Computed values

YMn2Si2 in Fmmm was studied in GGA-PBEsol, where its density of states within about 0.4 eV of the Fermi level equals 0.616 states/eV per atom, its spin polarisation near the Fermi level equals -5.95 % and its largest spin moment on one atom equals 1.748 μB. Measurements on YMn2Si2 (I4/mmm) find an ordered moment of 2.4 μB (for Mn, 80 K, neutron powder diffraction).